Sr2CuF6 (Cmce): theory against experiment

Volume
- calculated, SevenNet-0 (machine-learned potential): 15.54 Å³/atom
- calculated, r2SCAN+U: 14.89 Å³/atom
- calculated, r2SCAN meta-GGA: 14.9 Å³/atom
- calculated, PET-OMat-S (machine-learned potential): 15.51 Å³/atom
- calculated, r2SCAN+rVV10: 14.68 Å³/atom
- calculated, r2SCAN+U+rVV10: 14.67 Å³/atom
- calculated, DFT (PBEsol): 14.81 Å³/atom
- calculated, DFT (PBE): 15.55 Å³/atom
- experiment: 14.88 Å³/atom (diffraction)